Simulation summary

compound & symmetry & case & method & remark & result & measured \\
\hline
yttrium osmium silicide (YOs$_2$Si$_2$) & I4/mmm, tetragonal & (1 0 0) surface, 6.2 Å film & vdW-DF3-opt1 & - & work function φ 4.62 eV & - \\
intermetallic MnPdPt$_3$Zn$_3$ & Pmmm, orthorhombic & - & PET-OMat-S (machine-learned potential) & - & polycrystalline shear wave velocity 2.123 km s⁻¹; Debye temperature derived from elastic moduli 289.5 K & - \\
Cd3 Mg1 S2 Se2 & R3m, rhombohedral & (11$\bar{2}$0) surface, 8.4 Å film & AM05 & - & electron affinity 3.79 eV & - \\
intermetallic Mg$_3$La$_4$Y & P4/mmm, tetragonal & Sr$_\text{La}$ (13-fold site), 1 in 16 & HSE06 & doubtful: it includes the strain energy of another functional's geometry & energy of substitution 0.53 eV & - \\
Ga3 In5 Se5 Te3 & P1, triclinic & neutral v$_\text{Se}$ (site 2 of 5), 32-atom cell, from the pure elements & rVV10 & - & formation energy 2.23 eV & - \\
tantalum vanadium carbide (Ta$_2$V$_2$C$_3$) & C2/m, monoclinic & - & OFR2 & - & DOS near E$_F$ (about ±0.2 eV) 0.517 states/eV per atom & - \\
iron germanide (Fe$_2$Ge) & - & film, in (110) orientation,, about 11 Å thick, with Mn for the outermost Fe & BEEF-vdW & - & work function φ 4.75 eV & - \\
intermetallic SrAl & - & film, in (11$\bar{2}$0) orientation,, about 9 Å thick & r²SCAN & - & DOS near E$_F$ (about ±0.2 eV) 1.008 states/eV per atom & - \\
Pd7Cu4Ga & P-3m1 & - & HISS & - & computed energy band gap 0.00 eV & - \\
barium vanadium oxide (Ba$_2$V$_3$O$_9$) & P2$_1$, monoclinic & Ta$_\text{V}$ (site 2 of 3), 1 in 6 & HSE06 & doubtful & computed max. energy gap near E$_F$ 3.030 eV & - \\
K2VBr6 & C2/m & (001) surface, 11.8 Å film & PBEsol & - & DOS near E$_F$ (about ±0.2 eV) 0.708 states/eV per atom; spin polarisation in the vicinity of the Fermi level 100 %; maximum site-projected spin moment 1.051 Bohr magnetons & - \\
ruthenium monoboride (RuB) & I4$_1$md, tetragonal & - & PET-MAD-S 1.6 (machine-learned potential) & - & E$_f$ -0.34 eV per atom & - \\
CaGeO3 perovskite & Pnma & (100) surface, 10.6 Å film & LDA & - & computed energy band gap 1.82 eV & - \\
molybdenum ruthenium telluride (Mo$_2$RuTe$_4$) & P1, triclinic & neutral v$_\text{Ru}$ (site 2 of 2), 28-atom cell, from the pure elements & PET-OMAD-S (machine-learned potential) & - & formation energy 1.80 eV & - \\
intermetallic Au$_2$Ag & Cmcm, orthorhombic & (1 0 0) surface, 4.1 Å film & r²SCAN+D3(BJ) & doubtful & work function φ 4.88 eV & - \\
intermetallic Zr$_8$Sn & - & film, in (110) orientation,, about 14 Å thick ({100} on the underlying cubic axes), with Sc for the outermost Zr & HSEsol & - & computed energy band gap 0.00 eV & - \\
iron nickel phosphide (FeNi$_5$P) & P4/mmm, tetragonal & Co$_\text{Fe}$, 1 in 4 & r²SCAN & - & a-axis lattice constant 3.554 Å; lattice parameter c 6.191 Å; doped-site bond distance d$_{avg}$, averaged over the 12 nearest neighbours 2.509 Å; per-atom volume change ΔV/V$_0$ -0.288 % & - \\
intermetallic ScNiAl & P31m, trigonal & - & rev-vdW-DF2 & - & DOS near E$_F$ (about ±0.4 eV) 0.715 states/eV per atom & - \\
niobium molybdenum nitride (NbMoN$_2$) & P6$_3$/mmc, hexagonal & - & LDA & - & DOS near E$_F$ (about ±0.2 eV) 0.293 states/eV per atom & - \\
intermetallic Mg$_2$La$_3$In$_4$ & C2/m, monoclinic & - & v2-sregTM & - & DOS near E$_F$ (about ±0.2 eV) 0.622 states/eV per atom & - \\
intermetallic Pt$_4$MgGa$_5$ & Cm, monoclinic & - & r²SCAN & - & volume per atom 16.5 Å^3/atom & - \\
purple plague (AuAl$_2$) & - & Sn$_\text{Au}$, 1 in 16 & HSE06 & doubtful & DOS near E$_F$ (about ±0.4 eV) 0.257 states/eV per atom & - \\
InAlSe2 & P-1 & (100) surface, 14.8 Å film & HSE06 & - & computed direct gap E$_g$,dir 1.787 eV & - \\
Ti3Al & I4/mmm & - & PET-MAD-S 1.6 (machine-learned potential) & - & volume per atom 16.6 Å^3/atom & Ti3Al (P63/mmc): volume = 16.72 Å³/atom (300 K, diffraction) \\